Simulation summary

r2SCAN run on Ni6Si2P (P-62m) finished: states at the Fermi level per eV per atom of its element (Ni 3d) = 0.20, states at the Fermi level per eV per atom of its element (Si 3p) = 0.18, states at the Fermi level per eV per atom of its element (P 3p) = 0.14
r²SCAN+U shifted to the HSE06 gap run on CoTiV4O12 (C2) finished: refractive index at long wavelengths = 2.15, electronic permittivity = 4.62, refractive index at 589 nm = 2.26, birefringence at long wavelengths = 0.116, birefringence at 589 nm = 0.145, onset of direct absorption at 1 per μm = 2.68 eV
r2SCAN run on Sc3Ag4Ga2 (C2/m) finished: mean Bader charge (Sc) = 1.55 e, mean Bader charge (Ag) = -0.92 e, mean Bader charge (Ga) = -0.49 e
r2SCAN run on Zr4PdC2 (Cmcm) finished: resistivity times mean free path along worst axis = 53.7 ×10⁻¹⁶ Ω m²
r²SCAN shifted to the HSE06 gap run on LaCrO4(OH) (P21/c) finished: refractive index at 589 nm (at 22° from a) = 2.11, refractive index at 589 nm (along b) = 2.15, refractive index at 589 nm (at 44° from c) = 2.15
HSE06 run on NaSnO(AsO4) (C2/c) finished: theoretical band gap = 4.17 eV
r2SCAN run on CaY4S6 (Cmcm) finished: mean Bader charge (Ca) = 1.56 e, mean Bader charge (Y) = 1.88 e, mean Bader charge (S) = -1.51 e
r²SCAN+rVV10 run on RbH2SBr (Pmma) finished: hole density of states mass = 3.4 m_e, effective density of valence states at 300 K = 1.6e+20 per cm³, distance to the next valence band = 0.00 eV
r²SCAN+rVV10 run on C11H9N5OS (P-1) finished: electron mass (at 15° from [110]) = 6.8 m_e, electron mass (at 15° from [1−10]) = 7.3 m_e, electron mass (at 19° from the normal to the ab plane) = 23 m_e
r²SCAN+rVV10 run on C7H8N2O4 (P-1) finished: bulk over shear modulus = 2.35, longitudinal sound speed = 4.32 km/s, transverse sound speed = 2.25 km/s, mean sound speed = 2.52 km/s, Debye temperature = 356 K, minimum lattice thermal conductivity = 1.1 W/(m K)
r2SCAN run on MgNbGe (P4/nmm) finished: mean Bader charge (Mg) = 1.58 e, mean Bader charge (Nb) = 0.34 e, mean Bader charge (Ge) = -1.92 e
r2SCAN run on CrPd5Bi (P4/mmm) finished: largest spin moment within a sphere = 3.46 μB
r2SCAN run on Sc6AsSe2S3 (C2/m) finished: field gradient Vzz (As) = -0.40 ×10²¹ V/m², field gradient's asymmetry (As) = 0.45, quadrupole coupling size (As) = 2.99 MHz, highest NQR line (As) = 1.54 MHz, field gradient Vzz (Se) = 2.00 ×10²¹ V/m², field gradient's asymmetry (Se) = 0.03
r²SCAN+rVV10 run on BaS3 (P-421m) finished: volume = 24.6 Å³/atom; vs measured: BaS3 (P21212): volume 24.16 Å³/atom (diffraction)
r2SCAN run on Ba2SrCaCu (P4/mmm) finished: mean Bader charge (Ba) = 0.81 e, mean Bader charge (Sr) = -0.28 e, mean Bader charge (Ca) = 0.57 e, mean Bader charge (Cu) = -1.92 e
r2SCAN run on HfZrZnN (Cmcm) finished: elastic constant (C11) = 300 GPa, elastic constant (C12) = 89.8 GPa, elastic constant (C13) = 83.1 GPa, elastic constant (C22) = 264 GPa, elastic constant (C23) = 65.3 GPa, elastic constant (C33) = 360 GPa